SnGePb3 (Cm, monoclinic) | DFT-PBEsol | average volume per atom 36.1 Å³ per atom
LiNbO3 (C2/m) | DFT (LDA) | average volume per atom 11.4 Å³ per atom [expt.: LiNbO3 (R3c): volume = 10.63 Å³/atom (293 K, diffraction)]
Sr3ZrTi2O9 (P4/mmm, tetragonal), under biaxial strain of +2% in the (110) plane | rigid-ion Morse (force field) | average volume per atom 13.3 Å³ per atom
cubic perovskite strontium hafnate | rSCAN | average volume per atom 13.8 Å³ per atom
BaTaAsO2 (P4/mmm, tetragonal) | DFT-PBEsol | average volume per atom 17.7 Å³ per atom
Pt3PdSi4 (Pm, monoclinic), under biaxial strain of -1.2% in the (100) plane | DFT-PBEsol | average volume per atom 14.6 Å³ per atom
AlAs (aluminum arsenide), -0.75% uniaxial strain parallel to [111] | GFN1-xTB (tight binding) | average volume per atom 21.6 Å³ per atom [expt.: unstrained AlAs (F-43m): volume = 22.67 Å³/atom (diffraction)]
Ti3C2Ge (P63/mmc), +1.5% biaxial strain in the (0001) plane | MACE-MPA-0 (machine-learned potential) | average volume per atom 12.6 Å³ per atom
GeSi5N8 (Pm, monoclinic), -2.25% uniaxial strain parallel to [001] | PET-MAD-S 1.6 (machine-learned potential) | average volume per atom 10.6 Å³ per atom
RbPbI2Br (Pmmm, orthorhombic), pressurized to 4 GPa | DFT (LDA) | average volume per atom 35.0 Å³ per atom
Ba3Al2Si2 (Immm, orthorhombic) | DFT (r2SCAN) | average volume per atom 31.6 Å³ per atom [expt.: volume = 29.86 Å³/atom (diffraction)]
TiO2 (titania) (P3_121, trigonal), +1.5% uniaxial strain parallel to [0001] | MACE-MPA-0 (machine-learned potential) | average volume per atom 19.8 Å³ per atom [expt.: unstrained TiO2 (P42/mnm): volume = 10.41 Å³/atom (diffraction)]